Computed values

Task: estimate the GGA-PBEsol result for rock-salt scandium mononitride (space group Fm3̄m, #225) (remark: without LO-TO splitting).
Answer: maximum zone-center phonon frequency (no LO-TO splitting) 305 cm⁻¹
Experiment gives ScN (Fm-3m) a highest zone-centre phonon of 340.7 cm⁻¹ (film, spectroscopic ellipsometry).

Q: What does MACE-MPA-0 (machine-learned potential) give for rock-salt lutetium monobismuthide (uniaxially strained by -0.8% along [111]) (remark: without LO-TO splitting)?
A: The maximum zone-center phonon frequency (no LO-TO splitting) is 113 cm⁻¹.

Q: What does MACE-MPA-0 (machine-learned potential) give for TaW (space group Cmmm) (remark: without LO-TO splitting)?
A: The maximum zone-center phonon frequency (no LO-TO splitting) is 179 cm⁻¹.

Task: estimate the PET-OMat-S (machine-learned potential) result for PbZnSSe (space group R3m, #160) (remark: without LO-TO splitting).
Answer: maximum zone-center phonon frequency (no LO-TO splitting) 295 cm⁻¹

Task: estimate the GGA-PBEsol result for BaMgHfTiO₆ (space group F4̄3m, #216) (remark: without LO-TO splitting).
Answer: maximum zone-center phonon frequency (no LO-TO splitting) 849 cm⁻¹

Task: estimate the MACE-MPA-0 (machine-learned potential) result for Fe₂PdNiB₄ (space group Pm, #6) (remark: without LO-TO splitting).
Answer: maximum zone-center phonon frequency (no LO-TO splitting) 679 cm⁻¹

Task: estimate the r2SCAN+D3(BJ) result for BiOBr (bismuthyl bromide) (space group Pnma, #62) (remark: without LO-TO splitting).
Answer: maximum zone-center phonon frequency (no LO-TO splitting) 496 cm⁻¹

Q: What does r2SCAN+rVV10 give for Rb2NiTe2 (space group Immm) (remark: without LO-TO splitting)?
A: The maximum zone-center phonon frequency (no LO-TO splitting) is 240 cm⁻¹.